When Ca2ZrO4 in Pbam is calculated with r2SCAN meta-GGA (remark: without LO-TO splitting), the highest phonon wavenumber at q = 0 (without LO–TO splitting) is 652 cm^-1.

When CaMg2Al6C6 in P-31m is calculated with OFR2, the volume is 12.0 Å3/atom.

We ran DFT (PBEsol) on ordered TaMo0.5W0.5C in P3m1 and found that its c33 is 520.3 GPa, its c44 is 146.4 GPa, its directionally averaged bare plasma frequency is 5.305 eV, its unscreened plasma energy in the basal plane is 5.244 eV, its unscreened plasma frequency along c is 5.423 eV and its orientation-averaged ρλ product is 11.12 10⁻¹⁶ Ω m².

When ScRh2PtB in P4/mmm is calculated with optB88-vdW (remark: doubtful: it includes the strain energy of another functional's geometry), the heat of formation is -0.80 eV per atom.

When ZnGa2STe2Se in P1 is calculated with DFT (PBEsol), the bulk modulus is 40 GPa.

We ran DFT (PBEsol) on Zn3Pt6CoNi2 in C2/m (on the lattice of Mg3Pt6CoNi2) and found that its min. optical phonon freq. at Γ (imag. as negative) is 47.53 cm^-1.

We ran r2SCAN+SOC on FrGe2F5 in I4/mmm and found that its average electron effective mass is 2.92 m₀.

We ran HSE06+D3(BJ) on CuAlCOCl4 in P-1 and found that its calculated VBM–CBM gap is 5.50 eV.

We ran PET-OMAD-S (machine-learned potential) on ordered ZrMoAl0.75Ga0.25 in Amm2 and found that its heat of formation is -0.29 eV per atom.

When ordered In0.5Ga0.25Al0.25Sb in P-4m2 is calculated with DFT (PBEsol), the min. optical phonon freq. at Γ (imag. as negative) is 37.98 cm^-1, the directionally averaged lattice thermal conductivity κL at 300 K is 11.42 W/(m K), the in-plane (⊥ c) lattice thermal conductivity at 300 K is 12.12 W/(m K), the κL along the c axis at 300 K is 10.03 W/(m K) and the κl,avg (300 K, no isotope scattering) is 11.50 W/(m K).

In the lab, Ba (Im-3m) shows a volume of 63.44 Å³/atom (300 K, diffraction). When Ba-I is calculated with r2SCAN meta-GGA, the volume is 64.9 Å3/atom.

When MgAl2Se4 in Cccm is calculated with DFT (PBEsol) (remark: doubtful), the mh* (harmonic average over directions) is 0.513 m₀.

When Al3B3P4As2 in P3m1 is calculated with r2SCAN meta-GGA, the unit cell dimension a is 3.583 Å, the c-axis lattice parameter is 18.03 Å, the crystal density is 3.208 g cm⁻³ and the mean nearest-neighbor separation is 2.124 Å.

We ran r2SCAN meta-GGA on YRh2NiB in P4/mmm (+1% uniaxial strain along [100]) and found that its average DOS within approximately ±0.2 eV of the Fermi level is 0.061 states/eV per atom, its E(ε) − E(0) is 1.209 meV atom⁻¹ and its uniaxial stress (+ tensile, − compressive) is 2.780 GPa.

When CaAl2P2 in R-3m (on the lattice of CaAl2As2) is calculated with N12-SX, the calculated minimum vertical band gap is 1.964 eV.

We ran DFT-LDA on ordered Ga0.2Sc0.8N in I-4 and found that its mh* (harmonic average over directions) is 2.579 m₀.